* monoclinic NaNbO2(OH)2 in Pc: an optimally tuned hybrid with spin-orbit coupling theoretical band gap 5.9 eV
* tetragonal strontium lanthanum cadmium hydride SrLaCdH in P4/nmm: rev-vdW-DF2 calculated density 5.12 g/cc, decomposition energy ΔEd (compound minus competing phases) 19 meV per atom, DOS at the Fermi level 0.81 per eV per atom
* orthorhombic KOCN in Ima2: r2SCAN+rVV10 minimum optical phonon frequency at q = 0 109 cm⁻¹, highest zone-centre vibrational frequency including the LO shift 2256 cm⁻¹, average frequency of the IR-active modes 159 cm⁻¹
* Mg2SbN in P63/mmc: r2SCAN+rVV10 bandwidth of hyperbolic dispersion 1.43 eV, chroma √(a*² + b*²) 12, L* 78, color coordinate a* -6, colour coordinate b* 10, minimum plasma frequency over polarization directions 0.12 eV
* BN in Amm2: r2SCAN clamped-ion dielectric permittivity ε(∞) 4.23; vs measured: BN (F-43m): electronic permittivity = 4.5
* orthorhombic InSn8 intermetallic in Imma: r2SCAN+rVV10 with independent particles and HSE06's gap, at long wavelengths long-wavelength birefringence in the independent-particle approximation 0.137, long-wavelength refractive index (IPA) 4.22
* rhombohedral KAs2O3I in R3m: r2SCAN+rVV10 total magnetic moment per atom 0.0 μ_B/atom
* triclinic lanthanum cadmium tin oxide La2Cd3Sn3O12 in P-1: r2SCAN electron density-of-states effective mass 0.29 m_0, m*e along the lightest axis 0.28 m_0, m*e along the heaviest axis 0.31 m_0, splitting between the lowest and next conduction bands at the conduction band minimum 2.59 eV, hole DOS mass 3.01 m_0, mh* along the lightest direction 0.82 m_0
* tetragonal ZnSbBr4 in P-42c: r2SCAN+rVV10, from the optical spectrum Drude plasma energy ħω_p 2.02 eV
* hexagonal BaHAt in P-6m2: HSE06 theoretical band gap 3.7 eV
* orthorhombic Cs2Pt3Te2Se2 in Fmm2: r2SCAN with spin-orbit coupling bandgap computed using r2SCAN with SOC 1.36 eV
* orthorhombic BiCuSCl2 in Cmc21: HSE06 theoretical band gap 1.7 eV; vs measured: BiCuSCl2 (Cmcm): band gap = 1.44 eV (polycrystal, optical transmission)
* spinel Y2CdSe4 in Fd-3m: r2SCAN clamped-ion dielectric permittivity ε(∞) 6.40
* tetragonal thorium gold silicide ThAu2Si2 in I4/mmm: r2SCAN formation energy per atom -0.6 eV atom⁻¹
* SrMgSi in P4/nmm: r2SCAN formation energy per atom -0.5 eV atom⁻¹
* cubic potassium silver bromide K3AgBr4 in Pm-3m, element: Ag: PET-MAD, harmonic (on a structure that the potential relaxed and DFT didn't) MLIP-predicted lowest ω_opt(Γ) (< 0 if imaginary) -69 cm⁻¹, MLIP highest zone-center phonon frequency without the non-analytical correction 160 cm⁻¹, minimum phonon frequency over cell-doubling q-points with a machine-learned interatomic potential (negative values denote imaginary frequencies) -69 cm⁻¹, frequency of the most unstable phonon mode with a machine-learned interatomic potential (negative, or 0 if all modes are stable) -69 cm⁻¹, highest phonon frequency from a machine-learned interatomic potential 175 cm⁻¹
* rhombohedral CsGeCl3 in R3m: r2SCAN highest piezoelectric coupling k² for thickness-longitudinal vibration 6.6 %, d33,max 14.6 pC/N, e33,max 0.34 C/m², maximum effective transverse piezoelectric coefficient e31,f 0.08 C/m², maximum longitudinal piezoelectric voltage coefficient 155.2 mV m/N, maximum energy harvesting figure of merit e31,f²/ε 0.1 GPa
* Li3Pt2Bi2 in Pmn21: r2SCAN+rVV10 formation energy per atom -0.5 eV atom⁻¹
* triclinic BaSbO3 in P-1: r2SCAN (remark: without LO-TO splitting) highest phonon wavenumber at q = 0 (without LO–TO splitting) 668 cm⁻¹; vs measured: BaSbO3 (breathing-distorted cubic perovskite, Fm-3m): highest zone-centre phonon = 672 cm⁻¹ (powder, Raman scattering)
* zircon-type TbPO4: r2SCAN formation energy per atom -3.3 eV atom⁻¹; vs measured: formation enthalpy = -1969 kJ/mol (powder, 298.15 K, oxide-melt solution calorimetry)
* tetragonal sodium copper fluoride NaCuF4 in I4/mcm: HSE06 theoretical lowest direct bandgap 4.02 eV
* hexagonal LiCdBO3: r2SCAN, of the electrons alone, at long wavelengths real part of the refractive index 1.774, birefringence 0.071
* C14 ZrAl2: r2SCAN lowest principal value of ρe-ph at 300 K from the r2SCAN functional 28.02 μΩ·cm, resistivity ratio of the least conductive to the most conductive direction at the r2SCAN level 1.45, r2SCAN electron-phonon resistivity at 77 K in the Ziman approximation 3.73 μΩ·cm, r2SCAN relative temperature coefficient of the electron-phonon resistivity, d(ln ρ)/dT, at 300 K 0.39 % per K, electron momentum relaxation time at 300 K (Drude model) 31.6 fs, intraband plasma energy at the r2SCAN level 2.09 eV
* RbK(BrO3)2 in R3m: HSE06 theoretical lowest direct bandgap 5.31 eV
* monoclinic thallium mercury sulfide Tl2HgS2 in P21/c: r2SCAN volume per atom 30 Å3/atom
* orthorhombic Na3InSiO5 in Pna21, gap: G0W0: the Bethe-Salpeter equation (on r2SCAN's bands, from G0W0's gap) theoretical optical gap (first bright exciton, based on the G₀W₀ band gap) 4.85 eV
* AlB2-type ScB2 in P6/mmm: r2SCAN formation energy per atom -0.9 eV atom⁻¹; vs measured: formation enthalpy = -307 kJ/mol (298 K, solute-solvent drop calorimetry)
* monoclinic MoO2: r2SCAN (remark: the magnetic order is undecided) maximum local magnetic moment 0.25 μ_B, saturation magnetization 0.00 T, magnitude of the spin polarization at the Fermi level 0.0 %, energy by which FM order is favored over the best competing order -3.1 meV per magnetic atom
* monoclinic sodium chromium oxide Na2Cr2O7 in C2/m: B3LYP volume per atom 15 Å3/atom; vs measured: Na2Cr2O7 (P-1): volume = 14.51 Å³/atom (diffraction)
* orthorhombic erbium scandium oxide ErSc3O6 in Ibca: an optimally tuned hybrid (PBE-based) (remark: 4f levels left out) offset of the lowest direct gap above the band gap, calculated with the optimally tuned hybrid 0.01 eV, SR exact-exchange weight from optimal tuning 26.3 %, Wannier spread Ω of the orbital used for tuning 1.20 Å²
* LiPtAg in F-43m: r2SCAN calculated density 9.00 g/cc, cohesive energy per atom 3.27 eV atom⁻¹, DOS at the Fermi level 0.227 per eV per atom
* rhombohedral thallium scandium fluoride Tl3ScF6 in R-3: r2SCAN clamped-ion dielectric permittivity ε(∞) 3.14, min. optical phonon freq. 45 cm⁻¹, highest phonon frequency 509 cm⁻¹